Computed values

## sigma-phase AlTa2, under biaxial strain of -2.4% in the (001) plane
r2SCAN results
average volume per atom: 16.5 Å³/atom

## rhombohedral Ni4GeS4Se in No. 160
PBEsol results
average volume per atom: 13.9 Å³/atom

## orthorhombic AlIn3NP3 in No. 38
GFN1-xTB (tight binding) results
average volume per atom: 22.5 Å³/atom

## tetragonal Ag7Ru in No. 139
HISS results
average volume per atom: 17.5 Å³/atom

## rhombohedral Sc2CF2 in No. 166
rev-vdW-DF2 results
average volume per atom: 13.2 Å³/atom

## GeSe2 in I-42d, at 6 GPa
LDA results
average volume per atom: 21.6 Å³/atom

## orthorhombic TaTi3C3 in No. 63, under biaxial strain of +1.6% in the (010) plane
GFN1-xTB (tight binding) results
average volume per atom: 10.7 Å³/atom

## orthorhombic Al8NiTa2Ti in No. 25
r2SCAN results
average volume per atom: 15.2 Å³/atom

## rhombohedral Be2Mg3Se4Te in No. 160
HISS results
average volume per atom: 23.5 Å³/atom

## rhombohedral NiTi3S6 in No. 148, under biaxial strain of +1.6% in the (0001) plane
PBEsol results
average volume per atom: 16.4 Å³/atom
observed: unstrained NiTi3S6 (R-3): volume 16.95 Å³/atom (diffraction)

## B20 AlPt in No. 198, ε_[110] = +1%, uniaxial
HSE06 results
average volume per atom: 14.5 Å³/atom

## tetragonal AlRh6Zr in No. 123, under biaxial strain of -1% in the (001) plane
PBEsol results
average volume per atom: 14.1 Å³/atom

## Ta4Mo3 in C2/m, -1% biaxial strain in the (001) plane
PBEsol results
average volume per atom: 16.4 Å³/atom

## tetragonal Zn4GeTeSe4 in No. 87
PBEsol results
average volume per atom: 19.7 Å³/atom

## monoclinic Al2PtW4Nb in No. 6
PET-OMAD-S (machine-learned potential) results
average volume per atom: 15.5 Å³/atom

## PdNi6Sn4 in P3m1
PBEsol results
average volume per atom: 14.8 Å³/atom

## NbMn2Te6 in C2/m, -0.8% biaxial strain in the (010) plane
rVV10 results
average volume per atom: 26.3 Å³/atom

## CuPt-ordered In2PAs in R3m
PET-MAD-S 1.6 (machine-learned potential) results
average volume per atom: 27.0 Å³/atom

## MgCd3S3Se in Pmm2
r2SCAN results
average volume per atom: 20.4 Å³/atom

## tetragonal NbHf4C5 in No. 87
HSE06 results
average volume per atom: 12.1 Å³/atom

## C8H8OSe2 in P-1, at 1 GPa
rVV10 results
average volume per atom: 10.2 Å³/atom

## tetragonal Al8Ga4PtAgLa2 in No. 139
PET-OMat-S (machine-learned potential) results
average volume per atom: 19.6 Å³/atom

## tetragonal Li8Pt in No. 139
PET-OMAD-S (machine-learned potential) results
average volume per atom: 16.7 Å³/atom

## monoclinic Hg3AsCl3 in No. 6
GAM results
average volume per atom: 32.8 Å³/atom